DFT results

CaMn$_{2}$NAs (space group Cmcm, No. 63); DFT (PBEsol) (remark: not the ground state); theoretical density 5.949 g/cm^3; mean nearest-neighbour distance 2.042 angstrom; a-axis length 3.648 angstrom; lattice parameter b 10.46 angstrom; cell parameter along the c axis 6.988 angstrom; average distance between As and its 6 nearest neighbours 2.390 angstrom
CdMnS2 (space group Pmm2); hybrid DFT (HSE06) (remark: not the ground state); theoretical density 3.992 g/cm^3; mean nearest-neighbour distance 2.485 angstrom; a-axis length 4.091 angstrom; lattice parameter b 4.091 angstrom; cell parameter along the c axis 17.25 angstrom; avg. NN distance at the S site (4 neighbors) 2.501 angstrom
Ta2WN3 (space group Cm); DFT (r2SCAN); theoretical density 15.40 g/cm^3; mean nearest-neighbour distance 2.203 angstrom; a-axis length 7.645 angstrom; lattice parameter b 2.916 angstrom; cell parameter along the c axis 5.802 angstrom; interaxial angle β in the conventional cell 101.6 deg
Eu$_{2}$FeH$_{6}$ (space group Fm$\bar{3}$m, No. 225), -1% isotropic strain within the (001) plane; DFT (PBEsol); theoretical density 6.823 g/cm^3; mean nearest-neighbour distance 1.811 angstrom; shortest center-to-vertex distance in the Fe coordination polyhedron 1.614 angstrom; maximum distance from Fe to its first-shell neighbors 1.615 angstrom; strain component in the direction normal to (001) 0.575 %
GaRh3 (space group I4/mmm); DFT (r2SCAN); theoretical density 11.43 g/cm^3; mean nearest-neighbour distance 2.673 angstrom; a-axis length 3.849 angstrom; cell parameter along the c axis 7.420 angstrom; avg. NN distance at the Ga site (12 neighbors) 2.689 angstrom
Co5Al2In (space group I4/mmm); DFT (r2SCAN); theoretical density 7.774 g/cm^3; mean nearest-neighbour distance 2.524 angstrom; a-axis length 5.841 angstrom; cell parameter along the c axis 5.803 angstrom; average distance between Al and its 8 nearest neighbours 2.524 angstrom; average distance between In and its 8 nearest neighbours 2.524 angstrom
Ti$_{2}$MnB$_{6}$ (space group R$\bar{3}$m, No. 166); DFT (r2SCAN); theoretical density 4.735 g/cm^3; mean nearest-neighbour distance 1.926 angstrom; a-axis length 5.213 angstrom; cell parameter along the c axis 9.635 angstrom; avg. NN distance at the Mn site (12 neighbors) 2.361 angstrom
MgS$_{2}$ (space group Pnnm, No. 58); DFT (r2SCAN); theoretical density 2.533 g/cm^3; mean nearest-neighbour distance 2.246 angstrom; a-axis length 4.924 angstrom; lattice parameter b 6.099 angstrom; cell parameter along the c axis 3.860 angstrom; avg. NN distance at the S site (4 neighbors) 2.463 angstrom
ordered Ga$_{0.25}$In$_{0.75}$As$_{0.5}$P$_{0.25}$Sb$_{0.25}$ (space group Cm, No. 8); DFT (r2SCAN); theoretical density 5.345 g/cm^3; mean nearest-neighbour distance 2.535 angstrom; a-axis length 8.579 angstrom; lattice parameter b 8.571 angstrom; cell parameter along the c axis 6.056 angstrom; interaxial angle β in the conventional cell 90.35 deg
CsNa$_{2}$BN$_{2}$ (space group I4/mmm, No. 139); DFT (r2SCAN); theoretical density 3.635 g/cm^3; mean nearest-neighbour distance 2.040 angstrom; a-axis length 4.503 angstrom; cell parameter along the c axis 9.809 angstrom; avg. NN distance at the Cs site (20 neighbors) 3.351 angstrom
CsRbGeF$_{4}$Br$_{2}$ (space group I$\bar{4}$m2, No. 119); hybrid DFT (HSE06); theoretical density 3.482 g/cm^3; mean nearest-neighbour distance 2.215 angstrom; a-axis length 7.355 angstrom; cell parameter along the c axis 9.290 angstrom; average distance between Rb and its 4 nearest neighbours 2.955 angstrom; average distance between Cs and its 4 nearest neighbours 3.016 angstrom
AuPt$_{2}$ (space group C2/m, No. 12); DFT (PBEsol); theoretical density 20.64 g/cm^3; mean nearest-neighbour distance 2.746 angstrom; a-axis length 10.68 angstrom; lattice parameter b 2.759 angstrom; cell parameter along the c axis 6.709 angstrom; interaxial angle β in the conventional cell 107.1 deg
Ba$_{2}$LiAgP$_{2}$ (space group C2/m, No. 12); hybrid DFT (HSE06); theoretical density 4.848 g/cm^3; mean nearest-neighbour distance 2.851 angstrom; a-axis length 19.28 angstrom; lattice parameter b 4.501 angstrom; cell parameter along the c axis 7.788 angstrom; interaxial angle β in the conventional cell 113.8 deg
BaB$_{2}$GeO$_{6}$ (space group R$\bar{3}$, No. 148); DFT (r2SCAN); theoretical density 4.636 g/cm^3; mean nearest-neighbour distance 1.560 angstrom; a-axis length 4.852 angstrom; cell parameter along the c axis 17.27 angstrom; avg. NN distance at the Ba site (6 neighbors) 2.709 angstrom
AgPt (space group P4/mmm, No. 123), superlattice with 3/3 periodicity; DFT (r2SCAN); theoretical density 15.58 g/cm^3; mean nearest-neighbour distance 2.792 angstrom; a-axis length 2.798 angstrom; cell parameter along the c axis 12.37 angstrom; average distance between Ag and its 12 nearest neighbours 2.868 angstrom; average distance between Pt and its 12 nearest neighbours 2.808 angstrom
TiCoAg (space group I4mm, No. 107); DFT (r2SCAN); theoretical density 8.247 g/cm^3; mean nearest-neighbour distance 2.535 angstrom; a-axis length 3.056 angstrom; cell parameter along the c axis 9.254 angstrom; avg. NN distance at the Co site (9 neighbors) 2.627 angstrom
TlClBr$_{2}$ (space group P1, No. 1); r²SCAN+D3(BJ); theoretical density 5.287 g/cm^3; mean nearest-neighbour distance 2.688 angstrom; a-axis length 6.659 angstrom; lattice parameter b 6.744 angstrom; cell parameter along the c axis 6.824 angstrom; avg. NN distance at the Tl site (6 neighbors) 2.717 angstrom
TiNi$_{4}$Cu (space group F$\bar{4}$3m, No. 216); DFT (r2SCAN); theoretical density 8.268 g/cm^3; mean nearest-neighbour distance 2.434 angstrom; a-axis length 6.527 angstrom; avg. NN distance at the Ti site (16 neighbors) 2.737 angstrom
K$_{2}$CN$_{2}$ (space group C2/m, No. 12); hybrid DFT (HSE06); theoretical density 2.142 g/cm^3; mean nearest-neighbour distance 1.855 angstrom; a-axis length 5.795 angstrom; lattice parameter b 5.735 angstrom; cell parameter along the c axis 5.843 angstrom; interaxial angle β in the conventional cell 109.3 deg [experiment: a = 5.762, b = 5.669, c = 5.756 Å (X-ray diffraction, on the paper's own axes)]
Ti$_{3}$Ni$_{2}$Ga (space group P4/mmm, No. 123); DFT (r2SCAN); theoretical density 6.488 g/cm^3; mean nearest-neighbour distance 2.609 angstrom; a-axis length 2.875 angstrom; cell parameter along the c axis 10.24 angstrom; avg. NN distance at the Ni site (8 neighbors) 2.591 angstrom
Zr$_{2}$MgAl (space group Cmmm, No. 65); DFT (PBEsol); theoretical density 4.869 g/cm^3; mean nearest-neighbour distance 3.034 angstrom; a-axis length 6.171 angstrom; lattice parameter b 8.497 angstrom; cell parameter along the c axis 3.040 angstrom; avg. NN distance at the Mg site (12 neighbors) 3.043 angstrom
Be$_{6}$S$_{5}$O (space group P31m, No. 157); hybrid DFT (HSE06); theoretical density 2.489 g/cm^3; mean nearest-neighbour distance 1.912 angstrom; a-axis length 5.724 angstrom; cell parameter along the c axis 5.418 angstrom; average distance between O and its 4 nearest neighbours 1.709 angstrom; average distance between S and its 4 nearest neighbours 2.102 angstrom
CaMg2Zn3 (space group P4/mmm); DFT (r2SCAN); theoretical density 4.042 g/cm^3; mean nearest-neighbour distance 2.877 angstrom; a-axis length 3.415 angstrom; cell parameter along the c axis 10.04 angstrom; average distance from the Zn site to its first coordination shell 3.090 angstrom
PtAg3 (space group C2/m); DFT (r2SCAN); theoretical density 12.95 g/cm^3; mean nearest-neighbour distance 2.843 angstrom; a-axis length 9.510 angstrom; lattice parameter b 2.856 angstrom; cell parameter along the c axis 4.969 angstrom; interaxial angle β in the conventional cell 99.84 deg
BaLa2SnO6 (space group R3); DFT (r2SCAN); theoretical density 6.188 g/cm^3; mean nearest-neighbour distance 2.205 angstrom; a-axis length 6.102 angstrom; cell parameter along the c axis 15.73 angstrom; avg. NN distance at the Ba site (6 neighbors) 2.708 angstrom
LaYAgMg (space group P4mm, No. 99); DFT (r2SCAN); theoretical density 5.455 g/cm^3; mean nearest-neighbour distance 3.220 angstrom; a-axis length 3.803 angstrom; cell parameter along the c axis 7.577 angstrom; avg. NN distance at the Mg site (13 neighbors) 3.493 angstrom
Ge5S4Se (space group R-3m); DFT (r2SCAN); theoretical density 4.705 g/cm^3; mean nearest-neighbour distance 2.713 angstrom; a-axis length 3.848 angstrom; cell parameter along the c axis 47.10 angstrom; avg. NN distance at the Ge site (6 neighbors) 2.720 angstrom
Zr$_{3}$Ta$_{6}$BC$_{2}$ (space group C2/m, No. 12); DFT (PBEsol); theoretical density 11.95 g/cm^3; mean nearest-neighbour distance 2.201 angstrom; a-axis length 7.817 angstrom; lattice parameter b 8.723 angstrom; cell parameter along the c axis 5.706 angstrom; interaxial angle β in the conventional cell 95.07 deg
HgCd$_{2}$SSe$_{2}$ (space group P3m1, No. 156); DFT (r2SCAN); theoretical density 6.109 g/cm^3; mean nearest-neighbour distance 2.607 angstrom; a-axis length 4.289 angstrom; cell parameter along the c axis 10.50 angstrom; avg. NN distance at the Cd site (4 neighbors) 2.611 angstrom
Pd$_{2}$PtSn (space group P4/mmm, No. 123); DFT (r2SCAN); theoretical density 13.58 g/cm^3; mean nearest-neighbour distance 2.823 angstrom; average distance between Pt and its 12 nearest neighbours 2.834 angstrom; average distance between Pd and its 12 nearest neighbours 2.834 angstrom
LiCrSe$_{2}$ (space group R3m, No. 160); DFT (r2SCAN); theoretical density 4.473 g/cm^3; mean nearest-neighbour distance 2.529 angstrom; a-axis length 3.709 angstrom; cell parameter along the c axis 20.28 angstrom; avg. NN distance at the Li site (5 neighbors) 2.642 angstrom
TaGe2 (space group Fddd); DFT (r2SCAN); theoretical density 11.14 g/cm^3; mean nearest-neighbour distance 2.609 angstrom; a-axis length 4.972 angstrom; lattice parameter b 8.797 angstrom; cell parameter along the c axis 8.894 angstrom; avg. NN distance at the Ta site (10 neighbors) 2.816 angstrom [experiment: TaGe2 (CrSi2 type, P6222): density 11.392 g/cm³ (X-ray density)]